| formula | space group | system | method | remark | calculated band gap [eV] | experiment |
|---|---|---|---|---|---|---|
| Tl2S | C2/m, No. 12 | - | BEEF-vdW | - | 0.44 | Tl2S (R-3): band gap = 1.2 eV |
| MgPb3Sn2Se6 | P3m1, No. 156 | +1% [11-20] uniaxial strain | HSE06 | - | 0.34 | - |
| Sr2RuS4 | I4/mmm, No. 139 | - | HSE12 | - | 0.00 | - |
| Mg3Cd2HgSe6 | P3m1 | - | PBEsol0 | - | 2.18 | - |
| MgZn6S6Se | R3m | at 0.5 GPa | HSE06 | - | 2.78 | - |
| palmierite-type Ba3Nb2O8 | - | -1% biaxial strain parallel to (0001) | HSE06 | - | 6.19 | - |
| Rh5NiCu4 | P3m1, No. 156 | in the unit cell of Co5NiCu4 | HSEsol | - | 0.00 | - |
| YPd5Se | P4/mmm | +1.5% uniaxial strain along [001] | HSE06 | - | 0.00 | - |
| Ga3AsSeS2 | Cm, No. 8 | - | HSE06 | - | 0.59 | - |
| AuAgPd6In4 | P3m1, No. 156 | - | HSE06 | - | 0.00 | - |
| Sn2BiNbO6 | R3, No. 146 | +4.5% strain along the [11-20] axis, no transverse cell relaxation | LC-ωPBE | - | 7.41 | - |
| BaPbSnO4 | Cmc21, No. 36 | - | evGW0@r2SCAN | - | 4.08 | - |
| Ta3WS6 | R3 | +2.4% uniaxial strain along [11-20] | HSE06 | - | 0.00 | - |
| Sn2SSeTe2 | P2 | - | r2SCAN | - | 0.81 | - |
| 4Ha-TaSe2 | - | - | HSE06+D3(BJ) | - | 0.00 | TaSe2 (P63/mmc): band gap = 0 eV (a metal, no gap) |
| Zr2Au4Cd3 | C2/m, No. 12 | - | HSE06 | - | 0.00 | - |
| calcite-type InBO3 | - | - | PBEsol | - | 2.85 | band gap = 5.3 eV (calcite type, powder) |
| BaRu2SiP | I4mm, No. 107 | -2% [001] uniaxial strain | PBEsol | - | 0.00 | - |
| Cr3Co7 | C2/m, No. 12 | in the unit cell of Cr3Ir7 | HSE06 | - | 0.00 | - |
| La8Pt2Se2TeS3 | C2/m, No. 12 | -0.75% biaxial strain parallel to (100) | HSE06 | - | 0.00 | - |
| Pd2PtC2 | C2, No. 5 | - | HSE06 | - | 0.00 | - |
| SnMoS4 | P2/m | - | HSE06 | doubtful: a missing or small moment may come from starting with too little spin, or none | 0.00 | - |
| NaCuSe | P63/mmc, No. 194 | - | r2SCANh | - | 1.20 | - |
| LiYbO2 | R-3m, No. 166 | - | HSEsol | 4f levels left out | 6.21 | - |